- 4H-SiC (P63mc), +1.6% uniaxial strain along [1-100]: non-SCC DFTB (tight binding) energy relative to the unstrained cell 3.542 meV/atom, uniaxial stress, positive in tension 6.524 GPa
- cubic CsSrBr₃ (#221), lattice fixed to that of CsCaBr₃: PBEsol calculated smallest direct gap 4.584 eV
- rhombohedral ordered In₀.₅Al₀.₅ScO₃ (#146), (0001)-plane biaxial strain: +1%: PBE hole mass (harmonic mean over directions) 1.429 m_e
- triclinic ordered Zr₀.₂₅Ti₀.₇₅O₂ (#1), (001)-plane biaxial strain: +1%: LDA volume 11.9 Å³/atom
- trigonal TiCrC (#156), lattice fixed to that of TiWC: optB88-vdW density of states within about 0.2 eV of the Fermi level 0.921 states/eV per atom, mean Fermi velocity 1.722 10⁵ m/s, spin polarisation near the Fermi level -37.27 %, largest spin moment on one atom 0.878 μB
- W (Im-3m): PBE volume 16.1 Å³/atom; vs lab value: volume 15.85 Å³/atom (298 K, diffraction)
- trigonal ordered Ge₀.₈₇₅Sn₀.₁₂₅ (#156), (0001)-plane biaxial strain: +3%: r2SCAN+rVV10 energy relative to the unstrained cell 20.71 meV/atom, mean in-plane stress, positive in tension 4.325 GPa
- orthorhombic ordered Sc₀.₅In₀.₂₅Al₀.₂₅N (#65), +1% [100] uniaxial strain: PBE longest distance from In to its first shell of neighbours 2.368 Å, mean transverse strain -0.208 %
- rhombohedral InSc₃O₆ (#148): r2SCAN+D3(BJ)-ATM volume 11.9 Å³/atom
- Li6In5Al (P3m1): PBE lattice constant a 4.815 Å, lattice constant c 11.72 Å, density 4.538 g/cm³, mean distance to the nearest neighbour 2.882 Å
- hexagonal Ag₂Hg (#187): LDA density of states within about 0.2 eV of the Fermi level 0.314 states/eV per atom
- CoPdPt2Ge2Si2 (I4mm), +1.5% biaxial strain in the (001) plane, other dimensions held: PBEsol density of states within about 0.2 eV of the Fermi level 0.221 states/eV per atom, energy relative to the unstrained cell 6.959 meV/atom, mean in-plane stress, positive in tension 5.153 GPa